DFT results

formula & symmetry & system & measured & method & theoretical band gap [eV] \\
\hline
intermetallic NbCoAl & Pnma & (010) face, 5.8 Å thin film & - & r2SCAN & 0.0 \\
hafnium aluminum carbide (HfAlC$_2$) & P4/mmm & (110) face, 13.5 Å thin film & - & MGGAC & 0.0 \\
C$_2$MoN$_4$RuTa$_4$ & Cm & - & - & r2SCAN & 0.0 \\
barium strontium telluride (BaSrTe$_2$) & P4/mmm & - & - & rev-vdW-DF2 & 1.6 \\
CaOS & Imm2 & - & - & HISS & 3.4 \\
Mg$_2$SeTe & R3m & (11-20) face, 6.6 Å thin film & - & HSE12 & 3.5 \\
Mn4GeS8 & - & (001) film, about 14 Å thick (on the ordered crystal's own axes), with Se for the outermost S & - & r2SCAN & 0.0 \\
chalcopyrite CdP$_2$Si & - & - & band gap 2.2 eV & HSE06 & 2.1 \\
intermetallic Ti$_3$Ir & Fm-3m & (110) face, 6.6 Å thin film & bulk Ti3Ir (Pm-3n): band gap 0 eV (a metal, no gap) & HSE06 & 0.0 \\
indium sulfide (InS) & R-3m & nanosheet, 4 ML & bulk InS (Pnnm): band gap 1.9 eV (single crystal, 300 K, optical measurements) & HSE06+D3 & 2.0 \\
Cs2TeO2F4 & C2/m & (010) surface, 6.3 Å film & - & HSE06 & 5.2 \\
SnZrBr6 & R-3 & (11-20) surface, 6.8 Å film & - & r²SCAN+D3(BJ)-ATM & 2.9 \\
strontium scandium copper telluride (SrScCuTe$_3$) & Cmcm & (110) face, 12.1 Å thin film & - & HSE06 & 1.4 \\
SeTe$_3$W$_2$ & Pm & nanosheet, 2 ML & - & LDA & 0.0 \\
AlP$_3$Si & Pnma & (001) face, 9.1 Å thin film & - & HSE06 & 0.8 \\
intermetallic Fe$_2$Co$_3$Pt$_5$ & P4/mmm & (110) face, 5.7 Å thin film & - & HSE06 & 0.0 \\